Calculated properties

rigid-ion Morse (force field) predicts that alpha-quartz SiO2 (remark: doubtful: the cell is unstable against strain in DFT) has a bulk modulus of 38 GPa. Measurements on it find a bulk modulus of 37 GPa (quartz, adiabatic).

SevenNet-0 (machine-learned potential) predicts that LaTiO2S [No. 123] has a bulk modulus of 143 GPa.

DFT-PBEsol predicts that Ru2P [No. 225] has a bulk modulus of 268 GPa.

SevenNet-l3i5 (machine-learned potential) gives ScN [No. 225] (on the lattice of TiN) a bulk modulus of 423 GPa. In experiments on ScN (Fm-3m), the bulk modulus is 221 GPa (powder, synchrotron XRD in a diamond anvil cell to 53.9 GPa).

MACE-MPA-0 (machine-learned potential) gives RuCoNiAl3 [No. 99] a bulk modulus of 178 GPa.

MACE-MPA-0 (machine-learned potential) predicts that Sr2SnNbO6 [No. 123] has a bulk modulus of 132 GPa.

PET-OMAD-S (machine-learned potential) predicts that Al6PN5 [P31m] has a bulk modulus of 167 GPa.

MACE-MPA-0 (machine-learned potential) predicts that AuNi2SbO4 [No. 10] has a bulk modulus of 111 GPa.

MACE-MPA-0 (machine-learned potential) predicts that Au3Cu3Sn5In [No. 156] has a bulk modulus of 69 GPa.

PET-MAD-S 1.6 (machine-learned potential) predicts that Pb4SnSe5 [No. 139] has a bulk modulus of 48 GPa.

CHGNet 0.3.0 (machine-learned potential) gives fcc Ag a bulk modulus of 74 GPa. As measured, it has a bulk modulus of 100 GPa (fcc, commercial purity).

DFT-PBEsol predicts that ReO3-type AlF3 has a bulk modulus of 131 GPa. In the lab, AlF3 (R-3c) shows a bulk modulus of 53.06 GPa (powder, 295 K, diamond-anvil X-ray diffraction).

DFT-PBE predicts that CoRuAl2 [P4/mmm] has a bulk modulus of 188 GPa.

SevenNet-0 (machine-learned potential) gives CsRbPdIBr5 [No. 44] a bulk modulus of 9 GPa.

PET-OMAD-S (machine-learned potential) gives ordered Hf0.25Zr0.75Si [No. 6] a bulk modulus of 137 GPa.

PET-OMat-S (machine-learned potential) gives Mg6SSe4Te [No. 156] a bulk modulus of 43 GPa.

r2SCAN+D4 predicts that Li3SI [No. 146] has a bulk modulus of 28 GPa.

DFT-PBE gives ordered Sn0.25Si0.75O2 [No. 10] a bulk modulus of 243 GPa.

DFT-PBEsol predicts that fcc Ru has a bulk modulus of 343 GPa. In the lab, Ru (P63/mmc) shows a bulk modulus of 320.8 GPa (300 K).

MACE-MPA-0 (machine-learned potential) predicts that ordered Ta2.5Nb2.5N6 [No. 150] has a bulk modulus of 284 GPa.

MACE-MPA-0 (machine-learned potential) gives CrCoSn2 [No. 10] a bulk modulus of 99 GPa.

PET-MAD-S 1.6 (machine-learned potential) predicts that Cs2HfWCl6 [No. 164] has a bulk modulus of 24 GPa.

DFT-PBEsol gives vacancy-ordered double perovskite Cs2WCl6 a bulk modulus of 13 GPa.

MACE-MPA-0 (machine-learned potential) gives ScVGa2 [No. 47] a bulk modulus of 91 GPa.

PET-OMAD-S (machine-learned potential) predicts that Hf5Al2C3 [No. 166] has a bulk modulus of 139 GPa.

DFT (r2SCAN) gives TaMoC2 [No. 123] a bulk modulus of 341 GPa.

SevenNet-0 (machine-learned potential) gives ErHgSn [F-43m] a bulk modulus of 62 GPa.

DFT-PBEsol predicts that HfTaC2 [No. 123] has a bulk modulus of 301 GPa.

MACE-MPA-0 (machine-learned potential) predicts that RuNiCu2 [Pmm2] has a bulk modulus of 166 GPa.

DFT-PBEsol gives Li2TaNbO6 [No. 148] a bulk modulus of 147 GPa.

DFT-PBEsol predicts that HfTiC2 [P4/mmm] has a bulk modulus of 255 GPa.

MACE-MPA-0 (machine-learned potential) predicts that In3P2Sb [P3m1] has a bulk modulus of 53 GPa.